With r²SCAN, we obtain for MgAlIn2 [I-4m2] (+3% biaxial strain in the (001) plane, other dimensions held) a density of states within about 0.2 eV of the Fermi level of 0.387 states/eV per atom, a mean Fermi velocity of 12.63 10⁵ m/s and a mean in-plane stress, positive in tension of 2.860 GPa. With LDA, we obtain for CaO [Pm-3m] a volume of 11.6 Å³/atom. In the lab, CaO (Fm-3m) shows a volume of 13.97 Å³/atom (293 K, diffraction). Calculations on MgAuCu2 [I4/mmm, no. 139] with PBEsol yield an elastic constant C13 of 111.9 GPa, an elastic constant C33 of 153.4 GPa, an elastic constant C44 of 74.11 GPa, a Drude plasma energy (mean over directions) of 8.094 eV, a Drude plasma energy (in the basal plane) of 7.783 eV and a Drude plasma energy (along c) of 8.681 eV. With r²SCAN, we obtain for Ni5Al [Cmmm, no. 65] (uniaxial strain ∥ [001]: -1.5%) a lowest optical phonon at the zone centre (negative if imaginary) of 183.2 cm⁻¹. With PET-OMat-S (machine-learned potential), we obtain for VCrRu2 [P4/mmm] a volume of 13.5 Å³/atom. Calculations on SiGe3O8 [P-4, no. 81] ((001)-plane biaxial strain: +2.4%) with LDA (remark: without LO-TO splitting) yield a highest zone-center phonon of 979 cm-1. Calculations on Ca4N2HI [R-3m, no. 166] with r2SCAN+SOC yield a volume of 19.3 Å³/atom. Calculations on Mg2Sc2S2Se3 [P-3m1] with r2SCAN+D3(BJ) yield a hole mass (harmonic mean over directions) of 0.725 m_e.